{"formula": "Sc5FeSe6", "sg": "P-31m", "xc": "GGA-PBEsol", "remark": "not the ground state", "net magnetic moment [μB per atom]": 0.18}
{"formula": "MnGa", "sg": "P2_13", "xc": "PBEsol+SOC", "net magnetic moment [μB per atom]": 1.41}
{"formula": "Cr2InGaO6", "sg": "Pm", "xc": "BEEF-vdW", "net magnetic moment [μB per atom]": 0.60}
{"formula": "CsVSe2", "sg": "C2/c", "xc": "PBEsol+SOC", "net magnetic moment [μB per atom]": 0.18}
{"formula": "TiV2S3Se3", "sg": "P3m1", "xc": "vdW-DF-cx", "net magnetic moment [μB per atom]": 0.19}
{"formula": "ZrRu2N3", "sg": "P4/mmm", "xc": "DFT-LDA", "net magnetic moment [μB per atom]": 0.03}
{"formula": "CoNi2", "sg": "I4/mmm", "case": "biaxial ε_∥ = -1%, (001) plane", "xc": "r²SCAN", "net magnetic moment [μB per atom]": 1.07}
{"formula": "ordered MnCo2Al1.5In1.5", "sg": "I4/mmm", "xc": "DFT-LDA", "net magnetic moment [μB per atom]": 0.42}
{"formula": "MoBr3", "sg": "C2/m", "xc": "LC-ωPBE", "net magnetic moment [μB per atom]": 0.00}
{"formula": "Sr2CoZnO2Se2", "sg": "P3m1", "xc": "HLE17", "remark": "not the ground state", "net magnetic moment [μB per atom]": 0.37}
{"formula": "cubic perovskite SrFeO3", "sg": "Pm-3m", "case": "+3% [001] uniaxial strain", "experimental value": "unstrained SrFeO3 (Pm-3m): saturation moment per atom 0.7 μB (in a saturating field, 4 K, pulsed-field magnetization along [111])", "xc": "HISS", "net magnetic moment [μB per atom]": 0.80}
{"formula": "Mn2YBiO6", "sg": "R3", "case": "fixed Mg2YBiO6 cell", "xc": "PBEsol+U", "net magnetic moment [μB per atom]": 0.80}
{"formula": "MnMoS4", "sg": "P2/m", "xc": "DFT-LDA", "net magnetic moment [μB per atom]": 0.42}
{"formula": "magnetite (Fe3O4)", "case": "+1.5% [001] uniaxial strain", "experimental value": "unstrained Fe3O4 (inverse spinel, Fd-3m): saturation moment per atom 0.57 μB", "xc": "HSE", "net magnetic moment [μB per atom]": 2.00}
{"formula": "Zr2TiAuN", "sg": "P4/mmm", "xc": "AM05", "net magnetic moment [μB per atom]": 0.12}
{"formula": "PtNi", "sg": "R-3m", "case": "+1% (11-20) biaxial strain, out-of-plane dimension fixed", "experimental value": "unstrained Ni0.5Pt0.5 (alloy, Fm-3m): saturation moment per atom 0.22 μB (average moment per atom)", "xc": "r²SCAN+rVV10", "net magnetic moment [μB per atom]": 0.57}
{"formula": "PtCo2Pd", "sg": "P4mm", "case": "fixed FeCo2Pd cell", "xc": "AM05", "net magnetic moment [μB per atom]": 0.98}
{"formula": "Ti3NbCu2", "sg": "P4/mmm", "case": "fixed Ti3NbPd2 cell", "xc": "DFT-LDA", "net magnetic moment [μB per atom]": 0.12}
{"formula": "BaMn2P2", "sg": "P-3m1", "xc": "GGA-PBEsol", "net magnetic moment [μB per atom]": 0.71}
{"formula": "Mg2EuAs2", "sg": "P-3m1", "xc": "GGA-PBEsol", "net magnetic moment [μB per atom]": 1.40}
{"formula": "Mn2CoGa", "sg": "F-43m", "case": "+0.8% biaxial strain in the (111) plane", "experimental value": "unstrained Mn2CoGa (F-43m): saturation moment per atom 0.495 μB (polycrystal, 5 K, SQUID)", "xc": "WC", "net magnetic moment [μB per atom]": 1.71}
{"formula": "Mn2FeGa", "sg": "F-43m", "case": "biaxial ε_∥ = -2%, (001) plane", "experimental value": "unstrained Mn2FeGa (tetragonal Heusler (D0_22-type), I4/mmm): saturation moment per atom 0.1775 μB (5 K, magnetometry)", "xc": "GGA-PBEsol", "remark": "doubtful", "net magnetic moment [μB per atom]": 0.27}
{"formula": "Mn2VO4", "sg": "C2/m", "case": "fixed Zn2VO4 cell", "xc": "HISS", "net magnetic moment [μB per atom]": 1.57}
{"formula": "Cs2SrMnBr6", "sg": "Fm-3m", "xc": "DFT-LDA", "net magnetic moment [μB per atom]": 0.50}